| formula | symmetry | case | theory | mean atomic volume [Å³ per atom] | measured |
|---|---|---|---|---|---|
| η-Hf₃N₂ | R3̄m, No. 166 | +2% uniaxial deformation along [0001] | RPBE | 14 | - |
| SnBaO₂ | P4mm, No. 99 | (001)-plane biaxial strain: -0.75% | PBE+D3 | 19 | - |
| SnZrSr₂O₆ | I4/m, No. 87 | (001)-plane biaxial strain: -0.75% | rigid-ion Morse (force field) | 14 | - |
| SbIn₃O₆ | R3, No. 146 | - | DFT-PBEsol | 13 | - |
| Mg₂KRbF₆ | Fm3̄m, No. 225 | - | MACE-MPA-0+D3(BJ) (machine-learned potential) | 13 | - |
| NbVK₂O₆ | P4/mmm, No. 123 | - | DFT-PBEsol | 12 | - |
| HZO (HfZrO₄) | R3̄m, No. 166 | at 3 GPa | DFT (r2SCAN) | 11 | - |
| SnSi₃O₈ | Fmm2, No. 42 | - | WC | 20 | - |
| bcc Fe | Im-3m | - | EAM (force field) | 12 | volume 11.76 Å³/atom (298 K, diffraction) |
| Pt₂Ge | P6₃/mmc, No. 194 | - | MACE-MPA-0 (machine-learned potential) | 16 | - |
| AgBa₂Sb | Fm3̄m, No. 225 | (110)-plane biaxial strain: +1% | DFT (LDA) | 33 | - |
| Zn₄CdSSe₄ | Imm2, No. 44 | - | PET-OMat-S (machine-learned potential) | 24 | - |
| monoclinic hafnia | - | - | PET-OMAD-S (machine-learned potential) | 11 | volume 11.53 Å³/atom (diffraction) |
| fcc aluminum | - | - | SevenNet-0 (machine-learned potential) | 16 | volume 16.41 Å³/atom (diffraction) |
| CrMnCl3Br3 | R3 | - | rev-vdW-DF2 | 24 | - |
| AlB4N5 | Cm | at 8 GPa | GFN1-xTB (tight binding) | 9 | - |
| LiNbO3-type lithium tantalate | - | -1% uniaxial deformation along [112̄0] | PET-MAD-S 1.6 (machine-learned potential) | 10 | unstrained LiTaO3 (R3c): volume 10.56 Å³/atom (diffraction) |
| Al₂InSb₃ | P3m1, No. 156 | - | DFT-PBEsol | 31 | - |
| Cs2AuAsCl6 | Fm-3m | - | PET-MAD-S 1.6 (machine-learned potential) | 28 | - |
| GaRu₆GdGe₅ | P6mm, No. 183 | - | PBE+U | 16 | - |
| La5Pb3 | P63/mcm | - | DFT (r2SCAN) | 35 | - |
| InCu₄Ag | P6̄m2, No. 187 | - | MACE-MPA-0 (machine-learned potential) | 15 | - |
| antiperovskite InSc₃B | - | at 3 GPa | AM05 | 19 | InSc3B (Pm-3m) at ambient pressure: volume 18.96 Å³/atom (diffraction) |
| NiZn5O6 | P3m1 | - | CHGNet 0.3.0 (machine-learned potential) | 12 | - |